DFT results

1. orthorhombic CuC2N3 (space group Cmcm), -2% isotropic strain within the (001) plane: HSE06+D3 lattice constant a 3.506 Å, cell length b 6.095 Å, ρ_calc 2.564 g/cm3, average distance from each atom to its closest neighbor 1.290 Å, shortest N–X distance (X in the first shell) 1.163 Å, distance from N to its farthest first-shell neighbor 1.279 Å; vs experiment: CuC2N3 (Cmcm): a = 3.563, b = 6.111, c = 15.259 Å (293 K, powder X-ray diffraction, on the paper's own axes)
2. trigonal Mg2CdO3 (space group P-3m1): r2SCAN meta-GGA lattice constant a 3.078 Å, unit cell dimension c 7.711 Å, ρ_calc 5.486 g/cm3, average distance from each atom to its closest neighbor 2.156 Å
3. orthorhombic Y2SSe2 (space group Immm), +1.5% isotropic strain within the (100) plane: r2SCAN meta-GGA lattice constant a 3.967 Å, cell length b 5.756 Å, unit cell dimension c 12.53 Å, ρ_calc 4.270 g/cm3, average distance from each atom to its closest neighbor 2.803 Å, shortest Y–X distance (X in the first shell) 2.782 Å
4. hexagonal TiMoSe4 (space group P-6m2): r2SCAN+rVV10 lattice constant a 3.390 Å, unit cell dimension c 12.91 Å, ρ_calc 5.940 g/cm3, average distance from each atom to its closest neighbor 2.544 Å
5. trigonal Sn4GeS4Se6 (space group P3m1): r2SCAN+D3(BJ) lattice constant a 3.715 Å, unit cell dimension c 30.45 Å, ρ_calc 5.245 g/cm3, average distance from each atom to its closest neighbor 2.615 Å
6. tetragonal Y3Au2In (space group P4/mmm): r2SCAN meta-GGA lattice constant a 3.614 Å, unit cell dimension c 11.13 Å, ρ_calc 8.855 g/cm3, average distance from each atom to its closest neighbor 3.119 Å, average distance from Au to its 8 nearest neighbors 3.108 Å
7. tetragonal CdSiP2 (space group I-42d), P = 0.5 GPa: r2SCAN meta-GGA lattice constant a 5.683 Å, unit cell dimension c 10.45 Å, ρ_calc 3.985 g/cm3, average distance from each atom to its closest neighbor 2.327 Å, shortest Si–X distance (X in the first shell) 2.249 Å, distance from Si to its farthest first-shell neighbor 2.249 Å; vs experiment: CdSiP2 (chalcopyrite, I-42d) at ambient pressure: a = 5.678, c = 10.431 Å (298 K), density = 3.97 g/cm³ (pycnometric)
8. orthorhombic Ga3AlP2Sb2 (space group Pmm2): r2SCAN meta-GGA lattice constant a 4.095 Å, cell length b 4.096 Å, unit cell dimension c 11.64 Å, ρ_calc 4.608 g/cm3, average distance from each atom to its closest neighbor 2.469 Å
9. tetragonal PdCu4 (space group I4/m), +1.5% uniaxial strain parallel to [001]: r2SCAN meta-GGA lattice constant a 5.728 Å, unit cell dimension c 3.729 Å, ρ_calc 9.789 g/cm3, average distance from each atom to its closest neighbor 2.515 Å, shortest Pd–X distance (X in the first shell) 2.582 Å, distance from Pd to its farthest first-shell neighbor 2.605 Å
10. rhombohedral AuInS2 (space group R-3m): r2SCAN meta-GGA lattice constant a 3.884 Å, unit cell dimension c 21.91 Å, ρ_calc 6.544 g/cm3, average distance from each atom to its closest neighbor 2.368 Å, shortest In–X distance (X in the first shell) 2.628 Å, distance from In to its farthest first-shell neighbor 2.628 Å
11. trigonal Ba3SrNb2O9 (space group P-3m1), -1.2% isotropic strain within the (0001) plane: r2SCAN meta-GGA lattice constant a 5.886 Å, unit cell dimension c 7.757 Å, ρ_calc 5.918 g/cm3, average distance from each atom to its closest neighbor 2.167 Å, shortest Nb–X distance (X in the first shell) 1.891 Å, distance from Nb to its farthest first-shell neighbor 1.891 Å
12. tetragonal TaIr3Al2 (space group P4/mmm): r2SCAN meta-GGA lattice constant a 2.915 Å, unit cell dimension c 10.02 Å, ρ_calc 15.83 g/cm3, average distance from each atom to its closest neighbor 2.614 Å, average distance from Ta to its 12 nearest neighbors 2.845 Å